As measured, Ga0.25Al0.75N (alloy, P63mc) has a band gap of 5.2 eV (film, doped, 295 K, photoluminescence). According to HSE06, ordered Ga0.25Al0.75N in No. 6 has a calculated band gap of 4.70 eV.

According to r2SCAN, a (100)-oriented film of BiAs (bismuth arsenide) (approximately 11 Å thick, with Sb on the outermost As sites) has a calculated band gap of 0.00 eV.